DFT results

We ran SevenNet-l3i5+D3(BJ) (machine-learned potential) on O1 Si1 Sr3 (Pnma) and found that its volume is 25 Å³/atom. Measurements on it find a volume of 25.54 Å³/atom (diffraction).
When Co2PtNi8 (C2/m) is calculated with EAM (force field), the volume is 11 Å³/atom.
When Ba2 Cl6 Sr1 (Immm) is calculated with PET-OMat-S (machine-learned potential), the volume is 32 Å³/atom.
When Al1 F1 H5 Lu1 (I4mm) is calculated with r2SCAN, the volume is 13 Å³/atom.
We ran PET-MAD-S 1.6 (machine-learned potential) on Hg8S6TeSe (Cm) and found that its volume is 28 Å³/atom.
We ran PBEsol on Ga2 In1 P2 Sb1 (Cm) and found that its volume is 24 Å³/atom.
We ran PBEsol on MoWCoNi2Si4 (Cm) and found that its volume is 14 Å³/atom.
When Ag4 Cu1 Sc1 (R3m) is calculated with PET-MAD-S 1.6 (machine-learned potential), the volume is 17 Å³/atom.
We ran HISS on Au4 Hf1 Hg1 (C2/m) and found that its volume is 19 Å³/atom.
We ran PBEsol on Al5InPAs5 (R3) and found that its volume is 23 Å³/atom.
We ran rVV10 on Ga2 Se2 Te3 (C2/m) and found that its volume is 30 Å³/atom.
When PtPd4AgAu3 (Imm2) is calculated with PET-OMAD-S (machine-learned potential), the volume is 16 Å³/atom.